{"formula": "Ge3Si5", "sg": "Amm2", "case": "-2.4% uniaxial strain along [010], other dimensions held", "xc": "r2SCAN", "strain energy Es [meV atom⁻¹]": 7.156, "uniaxial normal stress (compression negative) [GPa]": -4.628}
{"formula": "Eu2SeTe", "sg": "P4/mmm, #123", "xc": "PET-OMat-S (machine-learned potential)", "c44 [GPa]": 17.52, "Poisson's ratio (Voigt–Reuss–Hill average)": 0.219, "aggregate compressional wave velocity VP [km/s]": 3.304, "isotropic aggregate VS [km/s]": 1.982, "ΘD (elastic) [K]": 205.3}
{"formula": "WPtS4", "sg": "P-6m2, #187", "case": "biaxially strained by -1% in the (0001) plane", "xc": "PBE+D3(BJ)", "atomic volume [A^3/atom]": 17.8}
{"formula": "antifluorite magnesium plumbide", "case": "at p = 2 GPa", "lab value": "Mg2Pb (Fm-3m) at ambient pressure: volume = 26.38 Å³/atom (293 K, diffraction)", "xc": "r2SCAN", "atomic volume [A^3/atom]": 25.3}